Formula & Symmetry & System & Functional & Remark & Highest Γ-point phonon frequency [cm⁻¹] & expt. \\
\hline
GaAlSe2 & Pnma & - & PBEsol & without LO-TO splitting & 406 & - \\
BeZn4S2Se3 & R3m & - & MACE-MPA-0 (machine-learned potential) & without LO-TO splitting & 533 & - \\
AgIn4AlSe8 & P-42m & - & PBEsol & without LO-TO splitting & 355 & - \\
ordered Ga0.5Al0.5As0.5Sb0.5 & Pmm2 & - & r2SCAN & without LO-TO splitting & 349 & - \\
scheelite-type CaMoO4 & - & - & r2SCAN & without LO-TO splitting & 895 & highest zone-centre phonon = 877 cm⁻¹ (Raman spectroscopy) \\
Al2ZrN2 & R-3m & - & rVV10 & without LO-TO splitting & 515 & - \\
YScInN3 & P3m1 & -1.5% biaxial strain in the (10-10) plane & PBEsol & without LO-TO splitting & 601 & - \\
Ca2Si3 & Immm & - & PBEsol & without LO-TO splitting & 322 & - \\